| formula | space group | experiment | functional | result |
|---|---|---|---|---|
| YbKSiS<sub>4</sub> | P2<sub>1</sub> | a = 6.316, b = 6.557, c = 8.571 Å (single crystal, 298 K, single-crystal X-ray diffraction, on the paper's own axes) | r2SCAN0 | lattice constant a 6.340 Å; unit-cell parameter b 6.569 Å; length of lattice vector c 8.551 Å; beta 107.37 deg |
| Ruddlesden–Popper Ti<sub>2</sub>Sr<sub>3</sub>O<sub>7</sub> | I4/mmm | a = 3.9, c = 20.4 Å (Ruddlesden-Popper) | optB88-vdW | lattice constant a 3.914 Å; length of lattice vector c 20.407 Å |
| NaGe<sub>3</sub>P<sub>3</sub> | Pmc2<sub>1</sub> | a = 3.628, b = 8.407, c = 10.332 Å (93 K, diffraction, on the paper's own axes) | r2SCAN+D4 | lattice constant a 3.619 Å; unit-cell parameter b 8.332 Å; length of lattice vector c 10.374 Å |
| perovskite holmium cobaltite | - | a = 5.416, b = 7.375, c = 5.144 Å (diffraction, on the paper's own axes) | revTPSS | lattice constant a 5.453 Å; unit-cell parameter b 7.334 Å; length of lattice vector c 5.070 Å |
| MnPb<sub>2</sub>O<sub>4</sub> | P-42<sub>1</sub>c | a = 12.773, c = 5.142 Å (diffraction) | DFT (PBEsol) | lattice constant a 12.756 Å; length of lattice vector c 5.117 Å |
| gamma-silver(I) tungstate | Fd-3m | a = 9.335 Å (powder X-ray diffraction) | LAK | lattice constant a 9.479 Å |
| iridium triantimonide | Im-3 | a = 9.253 Å (skutterudite, 298 K) | r2SCAN-L | lattice constant a 9.360 Å |
| AuCdCsS<sub>2</sub> | Cmme | a = 6.583, b = 14.055, c = 6.037 Å (diffraction, on the paper's own axes) | r2SCAN meta-GGA | lattice constant a 6.672 Å; unit-cell parameter b 14.136 Å; length of lattice vector c 6.129 Å |
| hexagonal iron germanide | P6/mmm | a = 5.003 Å (hexagonal, X-ray diffraction) | DFT (PBE) | lattice constant a 4.958 Å; length of lattice vector c 4.070 Å |
| Cr<sub>5</sub>Ge<sub>3</sub> | I4/mcm | a = 9.41, c = 4.78 Å (tetragonal) | RPBE | lattice constant a 9.523 Å; length of lattice vector c 4.827 Å |
| FeLa<sub>4</sub>Sb<sub>2</sub>S<sub>10</sub> | Pbcm | a = 15.066, b = 7.59, c = 13.341 Å (293 K, diffraction, on the paper's own axes) | PBE0 | lattice constant a 15.049 Å; unit-cell parameter b 7.640 Å; length of lattice vector c 13.384 Å |
| AlZr<sub>3</sub> | Pm-3m | a = 4.392 Å (diffraction) | revPBE+D3 | lattice constant a 4.298 Å |
| GdCd<sub>4</sub>O<sub>10</sub>B<sub>3</sub> | Cm | - | DFT (PBE) | lattice constant a 8.023 Å; unit-cell parameter b 15.921 Å; length of lattice vector c 3.566 Å; beta 100.34 deg |
| dicobalt boride | I4/mcm | a = 5.016, c = 4.22 Å (CuAl2 type, X-ray powder diffraction) | rev-vdW-DF2 | lattice constant a 4.931 Å; length of lattice vector c 4.231 Å |
| RuSe2 | Pa-3 | a = 5.92 Å (C2 (pyrite type)) | DFT (PBE) | lattice constant a 5.998 Å |
| Tl<sub>3</sub>AsS<sub>4</sub> fangite | - | a = 8.894, b = 10.855, c = 9.079 Å (diffraction, on the paper's own axes) | rev-vdW-DF2 | lattice constant a 8.933 Å; unit-cell parameter b 10.858 Å; length of lattice vector c 9.152 Å |
| B33 NiZr | - | a = 3.268, c = 4.101 Å (on the paper's own axes) | rVV10 | lattice constant a 3.318 Å; unit-cell parameter b 10.029 Å; length of lattice vector c 4.103 Å |
| InGdBa<sub>2</sub>Te<sub>5</sub> | Cmc2<sub>1</sub> | a = 4.501 Å (153 K, X-ray diffraction, on the paper's own axes) | optB88-vdW | lattice constant a 4.584 Å; unit-cell parameter b 20.329 Å; length of lattice vector c 14.207 Å |
| LuPrSe<sub>3</sub> | Cmcm | a = 4.005, b = 12.996, c = 9.865 Å (single crystal, 193 K, single-crystal X-ray diffraction, on the paper's own axes) | HSE06 hybrid DFT | lattice constant a 4.038 Å; unit-cell parameter b 13.128 Å; length of lattice vector c 9.953 Å |
| Nb<sub>2</sub>Cs<sub>3</sub>AsSe<sub>11</sub> | Cc | - | DFT (PBEsol) | lattice constant a 15.042 Å; unit-cell parameter b 13.908 Å; length of lattice vector c 10.083 Å; beta 96.86 deg |
| Fe<sub>2</sub>LuO<sub>4</sub> | R-3m | a = 3.437 Å ((1,1)-type) | vdW-DF-cx | lattice constant a 3.398 Å; length of lattice vector c 24.977 Å |
| Au<sub>2</sub>Nb | P6/mmm | a = 4.63, c = 2.73 Å (diffraction) | revPBE | lattice constant a 4.712 Å; length of lattice vector c 2.776 Å |
| alpha-WB | I41/amd | a = 3.1, c = 17 Å (tetragonal) | DFT (PBE) | lattice constant a 3.143 Å; length of lattice vector c 16.983 Å |
| rock-salt silver chloride | - | a = 5.55 Å (cubic) | vdW-DF-cx | lattice constant a 5.481 Å |